First-principles data

r2SCAN gives K2MgZnSTe2 in Cm (on the lattice of K2ZnCdSTe2) a mean distance to the nearest neighbour of 2.691 Å and a mean distance from the Mg site to its first shell of neighbours of 2.391 Å.
HSE06 gives LaCoIrGe2 in I-4m2 a volume of 17.8 Å³ per atom.
PBEsol gives VBaN₃ in Cmcm, No. 63 (at p = 16 GPa) a lowest optical phonon at the zone centre (negative if imaginary) of -400.5 cm⁻¹.
PBEsol predicts that Ti₂Sr₃GeO₉ in P3̄m1, No. 164 has a static permittivity of 73.3.
PBEsol gives NiPd₂RuGe₂ in P4̄m2, No. 115 a density of states within about 0.2 eV of the Fermi level of 0.788 states/eV per atom, a shear modulus (Hill average) of 43.01 GPa, a Young's modulus (Hill average) of 119.8 GPa, an elastic constant C11 of 208.2 GPa, an elastic constant C12 of 168.6 GPa and an elastic constant C13 of 162.4 GPa.
PBEsol gives VTiP in Pmmn, No. 59 a resistivity at 300 K of 37.2 μΩ cm.
HSE03 gives MgMn2Zn4O7 in R3m (remark: not the ground state) a largest spin moment on one atom of 4.235 μB.
PBEsol gives VW₂C₂Si in Cm, No. 8 a resistivity at 300 K of 83.0 μΩ cm.
HSE06 predicts that Ga₄InMgS₈ in F4̄3m, No. 216 (-3% strain applied along the [111] axis) has a density of states within about 0.4 eV of the Fermi level of 0.159 states/eV per atom, an energy relative to the unstrained cell of 5.047 meV/atom and a uniaxial stress, positive in tension of -2.601 GPa.
LDA predicts that Nb2Ta2GeSi in P4mm has a calculated band gap of 0.00 eV.
PET-MAD-S 1.6 (machine-learned potential) predicts that Mg2TeH2 in I4/mmm has a bulk modulus of 57 GPa.
PBEsol+DMFT predicts that TiAuAgCs₂S₄ in C222, No. 21 has a largest lasting moment of a d shell in the paramagnet of 0.050 μB and a largest instantaneous moment of a d shell of 1.494 μB.
PBEsol predicts that GaZn₂Rh₄Ti in P4/mmm, No. 123 has an elastic constant C33 of 303.8 GPa, an elastic constant C44 of 108.3 GPa, a Poisson's ratio (Hill average) of 0.310, a longitudinal speed of sound in a polycrystal of 5.754 km/s, a transverse speed of sound in a polycrystal of 3.017 km/s and an elastic Debye temperature of 423.1 K.
PBEsol predicts that hexagonal diamond elemental silicon (-3% (101̄0) biaxial strain) has an energy relative to the unstrained cell of 24.68 meV/atom and a mean in-plane stress, positive in tension of -6.582 GPa.
AM05 predicts that NiCo₂Ge₂ in R3m, No. 160 has a density of states within about 0.2 eV of the Fermi level of 0.505 states/eV per atom.
Hartree-Fock gives ε-indium(II) selenide (+1.6% strain applied along the [0001] axis) a calculated band gap of 7.00 eV. In the lab, unstrained InSe (P-6m2) shows a band gap of 1.31 eV (4 K, near-band-edge photoluminescence peak).
r2SCAN predicts that AgTi₃ in Pm3̄n, No. 223 has a density of states within about 0.4 eV of the Fermi level of 1.166 states/eV per atom and a highest zone-centre vibration of the computed cell of 301.2 cm⁻¹.
r²SCAN+rVV10 predicts that Mg₅CaAs₄ in P3̄m1, No. 164 has a volume of 22.0 Å³ per atom.
PBEsol gives Pd₄BaO₈ in R3̄m, No. 166 (remark: doubtful: a missing or small moment may come from starting with too little spin, or none) a calculated band gap of 0.00 eV.
rVV10 predicts that O1-nickel(IV) oxide in P3̄m1, No. 164 (remark: doubtful: it relaxed to a cell whose proportions differ from the given one's by over 8%) has a lowest optical phonon at the zone centre (negative if imaginary) of 472.2 cm⁻¹.
r²SCAN+D3(BJ) predicts that GaLaSeS in Pm, No. 6 has a calculated smallest direct gap of 1.565 eV.
LDA predicts that VScB₄ in P6/mmm, No. 191 (remark: without LO-TO splitting) has a top optical phonon of 884 cm⁻¹.
mBJ predicts that ZnHg₂SeTe₂ in Imm2, No. 44 (at p = 4.5 GPa) has a calculated smallest direct gap of 0.614 eV.
rev-vdW-DF2 predicts that ZnAu₃Sc₂Mg₂ in P4̄m2, No. 115 has a volume of 18.1 Å³ per atom.
HSE06 gives Ga₂CrS₄ in P3̄m1, No. 164 (+1.5% (0001) biaxial strain) a net moment of 0.57 μB per atom.
r2SCAN gives Ni₆Ru₃WMo₂ in C2/m, No. 12 (-2.4% (001) biaxial strain) a density of states within about 0.4 eV of the Fermi level of 0.808 states/eV per atom, an energy relative to the unstrained cell of 26.89 meV/atom and a mean in-plane stress, positive in tension of -15.11 GPa.
MACE-MPA-0 (machine-learned potential) gives Ga2O3 in R3m an energy of formation of -1.93 eV per atom. Experiment gives Ga2O3 (C2/m) a formation enthalpy of -1083.5 kJ/mol (298 K).
PBEsol gives CdMgGe₂P₄ in I4̄, No. 82 a bulk modulus of 71 GPa.
HSEsol gives Ti2FeIr2PtAl2 in P-4m2 a density of states within about 0.2 eV of the Fermi level of 0.189 states/eV per atom, a spin polarisation near the Fermi level of 42.18 % and a largest spin moment on one atom of 1.261 μB.
PET-MAD-S 1.6 (machine-learned potential) gives ordered InTe₀.₇₅S₀.₂₅ in Pm, No. 6 (remark: doubtful: it relaxed to a cell whose proportions differ from the given one's by over 8%) an energy of formation of -0.47 eV per atom.
HSE06+D3 gives NOIF₄ in I4cm, No. 108 (at p = 3 GPa) a calculated smallest direct gap of 2.237 eV.
HSE03 gives InZn₃LaEu in P3m1, No. 156 a calculated band gap of 0.00 eV.